We ran PET-OMAD-S (machine-learned potential) on Ta3Mo3ZnGe (space group No. 146) and found that its lowest ω_opt(Γ) (< 0 if imaginary) is 102.5 1/cm.
When a two-dimensional crystal of Ge2SSe (uniaxial ΔL/L_0 = +2% along the in-plane direction orthogonal to a shortest lattice vector) is calculated with CHGNet 0.3.0 (machine-learned potential) (remark: doubtful: it relaxed to a cell whose proportions differ from the given one's by over 8%), the lowest ω_opt(Γ) (< 0 if imaginary) is 59.82 1/cm.
When a two-dimensional crystal of GeBi2Te4 (ε_yy = +1.6%, other strain components zero, y in-plane and ⊥ shortest lattice vector) is calculated with PW91, the electron affinity χ is 4.1 eV.
We ran PBEsol on YNbO4 (space group No. 13) (+0.8% (001) biaxial strain) and found that its d_max from Y to its first coordination shell is 2.458 Å and its strain component in the direction normal to (001) is -0.582 %.
When LuAgV4O12 (space group P-1) (+0.5% biaxial strain in the (001) plane) is calculated with PBEsol, the V/N is 15 Å^3/atom.
We ran PBEsol on BaMnPd2 (space group No. 123) (keeping the BaMnAu2 lattice) and found that its ⟨d_NN⟩ is 2.897 Å and its average distance from the Pd site to its 5 nearest neighbors is 2.763 Å.
We ran AM05 on Mn3ZnSSe3 (space group No. 6) and found that its maximum local spin moment is 4.340 μB.
We ran PBE on NiTa2O6 (space group No. 2) and found that its magnetic moment per atom is 0.2 μB per atom.
We ran PBE on NbPb2 (space group No. 180) and found that its V/N is 24 Å^3/atom.
We ran PBEsol on VFeP2S6 (space group C2) and found that its maximum local spin moment is 2.957 μB.
When VSn2Se6 (space group No. 164) is calculated with rev-vdW-DF2, the magnetic moment per atom is 0.1 μB per atom.
We ran r²SCAN on TaGe (space group F-43m) (remark: without LO-TO splitting) and found that its highest-frequency Γ mode without LO–TO splitting is 244 1/cm.
We ran PET-MAD-S 1.6 (machine-learned potential) on wurtzite CuCl (space group No. 186) and found that its V/N is 19 Å^3/atom. Experimentally, CuCl (P63mc) has a volume of 21.25 Å³/atom (diffraction).
We ran PBEsol on SrGa2As2 (space group P21/c) and found that its electron effective mass is 0.31 mₑ.
We ran PET-MAD-S 1.6+D3(BJ) (machine-learned potential) on In2PSb (space group R3m) (+1.5% shear strain between [1-100] and [11-20]) and found that its energy difference ΔE with respect to the unstrained lattice is 0.559 meV/atom and its shear stress is 0.394 GPa.
We ran HSE06@PBE on Hf3GeO8 (space group P4/mmm) (remark: doubtful: the step to a band edge, which was taken from another method's bands, may not hold here) and found that its computed bandgap is 1.2 eV.
We ran PBEsol on In3GaO6 (space group R32) (+2.25% biaxial strain in the (10-10) plane, other dimensions held) (remark: doubtful) and found that its directionally averaged hole effective mass (harmonic mean) is 1.702 mₑ and its energy difference ΔE with respect to the unstrained lattice is 12.93 meV/atom.
When GeS2 (space group I-42d) (+3% uniaxial strain along [110]) is calculated with PET-OMat-S (machine-learned potential), the energy difference ΔE with respect to the unstrained lattice is 1.210 meV/atom and the longitudinal stress in uniaxial tension (+) or compression (−) is 0.504 GPa.
We ran PBEsol on a two-dimensional crystal of HfSSe (uniaxially strained by +1.6% along a shortest lattice vector) (remark: doubtful) and found that its IP is 5.7 eV.
When CuIn5S4Se4 (space group No. 35) (-3% uniaxial strain parallel to [010]) is calculated with PBE, the V/N is 27 Å^3/atom.
We ran r²SCAN on RbKCl2 (space group P4/mmm) (+0.5% uniaxial strain along [100]) and found that its total (electronic + ionic) dielectric constant is 5.
When Ge3SiO8 (space group No. 3) (biaxially strained by -2.25% in the (100) plane, cell otherwise fixed) is calculated with HSE06@PBE, the computed minimum direct band gap is 5.229 eV.
We ran revPBE on Zr4Nb2C3N3 (space group No. 164) (P-3m1 site ordering, fraction of unlike pairs = 33%) and found that its computed bandgap is 0.0 eV.
We ran PBEsol on Pt3NiAl4 (space group No. 146) (-0.5% (0001) biaxial strain) (remark: without LO-TO splitting) and found that its highest-frequency Γ mode without LO–TO splitting is 378 1/cm.